DFT results

When Rb4I3BrF4 [Amm2] (+1.5% axial strain along [001] at fixed cross-section) is calculated with DFT (PBEsol), the total (electronic + ionic) dielectric constant is 10.1.
When ordered Cd0.5Hg0.25Zn0.25Se0.75S0.25 [Pmm2] (+2.4% equibiaxial strain in (001)) is calculated with DFT-LDA, the computed band gap is 0.17 eV.
When AgBa2Br5 [C2/c] is calculated with DFT (r2SCAN), the V/N is 33.1 Å³/atom.
We ran MACE-MPA-0 (machine-learned potential) on TaFe4Pd [F-43m] and found that its GH is 98.15 GPa, its aggregate Young's modulus Y (VRH) is 254.3 GPa, its elastic stiffness constant C11 is 321.9 GPa, its elastic stiffness constant C12 is 149.7 GPa, its elastic stiffness constant C44 is 107.1 GPa and its Voigt-Reuss-Hill Poisson ratio ν_VRH is 0.295.
We ran r²SCAN+D4 on copper(I) tetracyanoborate [P-43m] (remark: without LO-TO splitting) and found that its highest-frequency Γ mode without LO–TO splitting is 2329 cm^-1.
We ran DFT (r2SCAN) on AuSn2In [I4/mmm] (remark: doubtful) and found that its Fermi-surface average of vF is 11.58 10⁵ m/s.
We ran DFT (r2SCAN) on cobalt metaphosphate [P-31m] (in the CoAs2O6 lattice) and found that its highest spin moment of any atom is 2.736 μB.
When Fe2Co [I4/mmm] is calculated with AM05, the magnetic moment per atom is 2.31 μ_B/atom.
We ran SevenNet-0 (machine-learned potential) on AlLa3Y2 [P4/mmm] and found that its formation enthalpy is -0.10 eV/atom.
When lead(IV) sulfide [Pnnm] is calculated with DFT (PBEsol), the lowest zone-center optical phonon frequency (negative if imaginary) is -47.24 cm^-1.
When MgZrRhZn [F-43m] is calculated with hybrid DFT (HSE06), the computed band gap is 0.00 eV.
When ZrN (Fm-3m) is measured, the volume is 11.99 Å³/atom (diffraction). When zirconium nitride [P-62m] is calculated with hybrid DFT (HSE06), the V/N is 13.0 Å³/atom.
We ran r²SCAN+D3(BJ) on Ti2Ta2SeS [Imma] and found that its mean bond length at the S site for 5-fold coordination is 2.502 angstrom.
When LaGaSe2 [P2_1] (+3% equibiaxial strain in (001)) is calculated with DFT (PBEsol), the V/N is 25.0 Å³/atom.
Measurements on ZnO (hexagonal (6mm), P63mc) find a density of 5.68 g/cm³ (single crystal). When zinc oxide [P6_3/m] is calculated with DFT (r2SCAN), the mass density is 4.749 g cm⁻³, the average nearest-neighbor distance is 1.899 angstrom, the unit-cell edge length a is 7.712 angstrom, the unit-cell parameter c is 3.315 angstrom and the mean Zn-site bond distance (CN = 4) is 1.978 angstrom.
We ran optB88-vdW on SrBaSSe [R3m] and found that its computed minimum vertical band gap is 2.455 eV.
We ran DFT (r2SCAN) on scandium niobate [F-43m] and found that its lowest zone-center optical phonon frequency (negative if imaginary) is 44.28 cm^-1, its orientationally averaged electronic relative permittivity εr,∞ is 2.415, its static refractive index n(0) averaged over directions is 1.554 and its optical birefringence (extraordinary minus ordinary) is 0.000.
We ran vdW-DF2 on Hf2SnSSe5 [Cm] (uniaxially strained by +2% along [010]) and found that its lowest zone-center optical phonon frequency (negative if imaginary) is 31.28 cm^-1.
When LiICl2 [P6_3/mmc] is calculated with revM11, the computed minimum vertical band gap is 7.171 eV.
When CaScB4 [P6/mmm] is calculated with hybrid DFT (HSE06), the bulk elastic modulus is 159 GPa.
When RuCuAl6 [Cmmm] is calculated with DFT (PBEsol) (remark: without LO-TO splitting), the highest-frequency Γ mode without LO–TO splitting is 382 cm^-1.
When LaRuBN [P4/nmm] is calculated with DFT (PBEsol), the bulk elastic modulus is 186 GPa.
We ran optB86b-vdW on full-Heusler MnRh2Sb [Fm-3m] and found that its density of states within about 0.2 eV of the Fermi energy is 1.014 states/eV per atom, its Fermi-surface average of vF is 2.931 10⁵ m/s, its spin polarization near the Fermi level is -37.23 % and its highest spin moment of any atom is 3.751 μB.
We ran rVV10 on Ti3Sn2S5Se5 [P3m1] (under an applied pressure of 6 GPa) and found that its lowest zone-center optical phonon frequency (negative if imaginary) is 23.02 cm^-1.
When Mg2YAg [F-43m] is calculated with hybrid DFT (HSE06), the V/N is 22.5 Å³/atom.
We ran DFT (r2SCAN) on CaInSiH [P3m1] (remark: without LO-TO splitting) and found that its highest-frequency Γ mode without LO–TO splitting is 1152 cm^-1.
In experiments on GeO2 (amorphous), the Young's modulus is 43.1 GPa and the Poisson's ratio is 0.21. In experiments on GeO2 (rutile, P42/mnm), the longitudinal speed of sound is 8.56 km/s (293 K, Hill average of single-crystal elastic constants, ultrasonic pulse) and the transverse speed of sound is 4.9 km/s (298 K). In experiments on GeO2 (tetragonal, P42/mnm), the shear modulus is 150 GPa (isotropic average). We ran DFT (PBEsol) on germania [Pna2_1] and found that its GH is 19.51 GPa, its aggregate Young's modulus Y (VRH) is 44.17 GPa, its Voigt-Reuss-Hill Poisson ratio ν_VRH is 0.132, its polycrystalline longitudinal elastic wave velocity vl is 3.517 km/s and its aggregate shear-wave velocity VS is 2.290 km/s.
We ran DFT (PBEsol) on NiSi [P63/mmc] and found that its density of states within about 0.2 eV of the Fermi energy is 0.481 states/eV per atom, its Fermi-surface average of vF is 7.092 10⁵ m/s and its structural energy difference relative to the Pnma form is 553.0 meV/atom.
When NaLi2TaO4 [C2/m] is calculated with DFT (r2SCAN), the mass density is 5.451 g cm⁻³, the average nearest-neighbor distance is 2.024 angstrom, the length of lattice vector b is 3.107 angstrom, the unit-cell parameter c is 5.585 angstrom, the β angle of the conventional unit cell is 109.9 degrees and the mean bond length at the Na site for 6-fold coordination is 2.324 angstrom.
When Sr2Cu2CdO2S2 [I4/mmm] is calculated with DFT (PBEsol), the V/N is 16.6 Å³/atom.
We ran DFT (r2SCAN) on Sc4PdNi2Cu [R-3m] and found that its lowest zone-center optical phonon frequency (negative if imaginary) is 74.40 cm^-1.
We ran DFT (r2SCAN) on Ra3SrO4 [Cmmm] (remark: without LO-TO splitting) and found that its highest-frequency Γ mode without LO–TO splitting is 408 cm^-1.